NbWSe4 in P-3m1, #164, on the lattice of NbWS4
functional: rev-vdW-DF2
calculated band gap: 0.00 eV

HfZrC2 in P4/mmm, #123, +0.5% uniaxial strain along [001]
functional: PBE
density of states within about 0.2 eV of the Fermi level: 0.140 states/eV per atom
energy relative to the unstrained cell: 0.417 meV/atom
uniaxial stress, positive in tension: 2.158 GPa

SnO2 in Fd-3m, #227
functional: PBEsol
volume: 28.8 Å³ per atom
lab value: SnO2 (P42/mnm): volume = 11.91 Å³/atom (diffraction)

GaAlN2 in R3m, #160
functional: HSE06@PBE
calculated smallest direct gap: 4.016 eV

BiSb in R3m, #160, +4.5% uniaxial strain along [0001]
functional: LDA
mean transverse strain: -1.055 %

Li2MnFeO4 in P2, #3, -0.5% biaxial strain in the (001) plane
functional: PET-OMat-S (machine-learned potential)
volume: 9.4 Å³ per atom

CaCdCl4, 2D slab, -1.5% uniaxial strain in its plane, at right angles to a shortest lattice vector
functional: revPBE+D3
ionization potential: 8.14 eV

MoTe2, 2D slab, -0.5% biaxial strain in its plane
functional: MACE-MPA-0 (machine-learned potential)
energy relative to the unstrained cell: 0.719 meV/atom
mean in-plane stress, positive in tension: -0.635 N/m

Sn2ZrTiO6 in P4mm, #99, at 2 GPa
functional: PBE
change in volume: -3.268 %

PtCrO2 in C2/m, #12, +2.4% uniaxial strain along [001]
functional: PBEsol
net moment: 0.00 μB per atom

Ba2RuTaO6 in P4/mmm, #123, +1% biaxial strain in the (001) plane
functional: PBE
volume: 13.9 Å³ per atom

HfTiTa2Si8 in Pm
functional: LAK
remark: doubtful: it includes the strain energy of another functional's geometry
energy of formation: -0.28 eV per atom